{"formula": "ZrTi2NbN4", "sg": "P4mm", "case": "Hf_Ti defect (site 1 of 2), 1 in 8", "xc": "PBEsol", "energy of substitution [eV]": 0.07}
{"formula": "Y2CI2", "sg": "P-3m1", "case": "sheet, 2 layers", "xc": "HSE12s+SOC", "computed bandgap [eV]": 0.87}
{"formula": "stannite Cu2ZnGeS4", "sg": "I-42m", "xc": "HSE06", "unit cell dimension a [Å]": 5.309, "lattice parameter c [Å]": 10.73, "experiment": "a = 5.342 Å (reported as stannite, Cu/Zn disorder likely, X-ray diffraction)"}
{"formula": "ZnMoO4(110) surface", "sg": "P2/c", "case": "10.8 Å film", "xc": "r2SCAN", "computed lowest direct bandgap [eV]": 2.886, "experiment": "bulk ZnMoO4 (P2/c): band gap 3.17 eV (powder, diffuse reflectance)"}
{"formula": "Mg3Ru3Ga2B", "sg": "P-62m", "case": "neutral Mg-on-Ru antisite, 27-atom cell", "xc": "HSE06", "density of electronic states g(E) within roughly 0.4 eV on either side of the Fermi level [states/eV per atom]": 0.236}
{"formula": "Co2Cu5Al5", "sg": "P3m1", "xc": "SevenNet-l3i5 (machine-learned potential)", "incompressibility [GPa]": 136}
{"formula": "CdSnS2(11-20) surface", "sg": "P6_3mc", "case": "10.2 Å film", "xc": "PET-MAD-S 1.6 (machine-learned potential)", "surface energy [J/m²]": 0.17}
{"formula": "ordered V2Mo0.25W0.75Ni", "sg": "I4/mmm", "xc": "HSE06", "ΔEf [eV atom⁻¹]": 0.02}
{"formula": "Sc2ZrGa2", "sg": "P4/mbm", "case": "Si substituting for Ga, 1 in 12", "xc": "PBEsol", "energy of substitution [eV]": -0.54}
{"formula": "ordered Cd0.625Hg0.375Se0.75Te0.25", "sg": "P1", "case": "V_Hg^{0} defect (next to 4 Se), 32-atom cell", "xc": "PBEsol", "computed largest Eg near the Fermi energy [eV]": 0.206, "computed electronic gap between occupied and empty levels [eV]": 0.000}
{"formula": "Sr2Ag3GaAl4", "sg": "P-4m2", "xc": "PET-MAD-S 1.6 (machine-learned potential)", "GH [GPa]": 26.90, "Hill-averaged Young's modulus [GPa]": 70.01, "single-crystal elastic constant C11 [GPa]": 98.08, "single-crystal elastic constant C12 [GPa]": 24.64, "single-crystal elastic constant C13 [GPa]": 51.07, "single-crystal elastic constant C33 [GPa]": 79.52}
{"formula": "RhTeCl", "case": "V_Rh^{0} defect in a sheet, 36-atom cell", "xc": "HSE06", "computed largest Eg near the Fermi energy [eV]": 1.037, "computed electronic gap between occupied and empty levels [eV]": 1.037, "total magnetic moment per cell [μ_B]": 1, "largest atomic spin magnetic moment [μ_B]": 0.212}
{"formula": "VMoN2(11-20) surface", "sg": "P-6m2", "case": "4.2 Å film", "xc": "r²SCAN+D3(BJ)-ATM", "density of electronic states g(E) within roughly 0.2 eV on either side of the Fermi level [states/eV per atom]": 0.707}
{"formula": "Cs2KRhCl6", "sg": "Fm-3m", "case": "neutral Cs vacancy, 40-atom cell, from the pure elements", "xc": "PBEsol", "defect formation energy [eV]": 4.41}
{"formula": "CdZnO2", "sg": "Cmc21", "case": "(110) surface, 9.1 Å film", "xc": "BEEF-vdW", "remark": "doubtful: the cells may differ in a second way, such as a distortion that only some of them made, so their differences needn't come from the stated change", "CBM depth below vacuum [eV]": 5.20}
{"formula": "TlCdBr3(010) surface", "sg": "Pnma", "case": "6.1 Å film", "xc": "r2SCAN", "CBM depth below vacuum [eV]": 3.22}
{"formula": "CoAsS", "sg": "Pmn2_1", "xc": "r²SCAN+rVV10", "density of electronic states g(E) within roughly 0.4 eV on either side of the Fermi level [states/eV per atom]": 0.084}
{"formula": "SrMgAu2Ge2", "sg": "C2/m", "case": "Cu substituting for Au, 1 in 8", "xc": "LDA", "remark": "doubtful: it includes the strain energy of another functional's geometry", "energy of substitution [eV]": 0.71}
{"formula": "YBiO2I2", "case": "Se_I defect (next to 1 Bi, 4 I, 4 O and 4 Y) in a sheet, 1 in 8", "xc": "HISS", "remark": "doubtful", "CBM depth below vacuum [eV]": 5.97}
{"formula": "Cs2SbOF5", "sg": "I4mm", "xc": "PBEsol", "electron effective mass m* [m0]": 0.81}
{"formula": "CoPdNi10", "sg": "Imm2", "case": "Co_Ni^{0} defect (site 4 of 7), 36-atom cell", "xc": "BEEF-vdW", "density of electronic states g(E) within roughly 0.4 eV on either side of the Fermi level [states/eV per atom]": 1.478, "spin polarization near EF [%]": -72.23, "total magnetic moment per cell [μ_B]": 25.93, "largest atomic spin magnetic moment [μ_B]": 1.800}
{"formula": "hexagonal Ga2S3", "sg": "P61", "xc": "SCAN", "remark": "doubtful: it includes the strain energy of another functional's geometry", "ΔEf [eV atom⁻¹]": -0.78, "experiment": "Ga2S3 (Cc): formation enthalpy -122.8 kcal/mol, or -1.065 eV/atom (298 K)"}
{"formula": "ZrMoN2", "sg": "P-6m2", "case": "S_N defect (next to 3 Mo and 2 Zr), 1 in 16", "xc": "rMS-RPBEl", "density of electronic states g(E) within roughly 0.4 eV on either side of the Fermi level [states/eV per atom]": 0.435}
{"formula": "AgAl3(100) surface", "sg": "P4/nmm", "case": "8.6 Å film", "xc": "LDA", "density of electronic states g(E) within roughly 0.2 eV on either side of the Fermi level [states/eV per atom]": 0.392}
{"formula": "VGeSb", "case": "(100)-oriented film, about 7 Å thick (on the ordered crystal's own axes), with Nb for the outermost V", "xc": "r2SCAN", "magnetic moment [μB/atom]": 0.23}
{"formula": "ordered In0.375Ga0.125Al0.5N", "sg": "P3m1", "case": "Li_i^{0} defect, 48-atom cell, from the pure elements", "xc": "r²SCAN+rVV10", "defect formation energy [eV]": 1.78}
{"formula": "NaBa3Ta2O9", "sg": "P-3m1", "case": "Na_Ba^{0} defect (site 1 of 2), 30-atom cell, from the pure elements", "xc": "rMS-RPBEl", "remark": "doubtful: it includes the strain energy of another functional's geometry", "defect formation energy [eV]": 4.84}
{"formula": "ScInS2(11-20) surface", "sg": "R-3m", "case": "7.4 Å film", "xc": "LDA (VWN)", "remark": "doubtful: it includes the strain energy of another functional's geometry", "surface energy [J/m²]": 0.74}
{"formula": "SrNiSiN", "sg": "P4/nmm", "case": "O_N defect, 1 in 8", "xc": "GAM", "density of electronic states g(E) within roughly 0.4 eV on either side of the Fermi level [states/eV per atom]": 0.368}
{"formula": "Ti3ZnAl2", "sg": "P4/mmm", "case": "(110) surface, 7.9 Å film", "xc": "HSE06", "electron work function [eV]": 3.99}
{"formula": "MnRu5Al4(110) surface", "sg": "P4/mmm", "case": "8.4 Å film", "xc": "PBEsol", "density of electronic states g(E) within roughly 0.2 eV on either side of the Fermi level [states/eV per atom]": 0.907, "spin polarization near EF [%]": 10.75, "largest atomic spin magnetic moment [μ_B]": 2.958}
{"formula": "Ca5PdAu4", "case": "(110) film, about 8 Å thick, with Ag for the outermost Au", "xc": "optPBE-vdW", "electron work function [eV]": 3.19}